Simulation summary

r2SCAN+rVV10 run on digallium tritelluride (Ga₂Te₃) in Fd-3 finished: bulk modulus = 26 GPa
r2SCAN run on ThCoGa in C2/m finished: bulk modulus = 104 GPa
r2SCAN run on Cu₈Si in I4/mmm finished: bulk modulus = 166 GPa
r2SCAN+rVV10 run on Cs₂Sb₂TeS₃ in P-1 finished: bulk modulus = 18 GPa
r2SCAN run on Sc2Zr5O13 in R3 finished: bulk modulus = 211 GPa
r2SCAN+rVV10 run on Tl₂GaCl₉ in C222₁ finished: bulk modulus = 9 GPa
r2SCAN+rVV10 run on CaMgMo₆S₈ in P-1 finished: bulk modulus = 77 GPa
r2SCAN+U run on Sr₈AlV₃O₁₆ in C2/m finished: bulk modulus = 136 GPa
r2SCAN+rVV10 run on boron arsenide (BAs) in R3m finished: bulk modulus = 144 GPa [measured: BAs (zinc blende, F-43m): bulk modulus = 148 GPa]
r2SCAN run on Tm₂Pt in Pnma finished: bulk modulus = 83 GPa
r2SCAN run on ordered Pb₁₃Te₀.₅Se₁₃.₅ in I4/mmm finished: bulk modulus = 50 GPa
r2SCAN run on CaGe₂S₅ in Cmce finished: bulk modulus = 29 GPa
r2SCAN run on Pb₅HfSi₄O₁₅ in P1 finished: bulk modulus = 39 GPa
r2SCAN run on Hf₄Ti₂TlPbB₁₀ in Pmn2₁ finished: bulk modulus = 171 GPa
r2SCAN+rVV10 run on Al₁₉VTe₁₀S₂₀ in P1 finished: bulk modulus = 32 GPa
r2SCAN+rVV10 run on ordered Mg₀.₅Zn₀.₅As in P2₁/c finished: bulk modulus = 65 GPa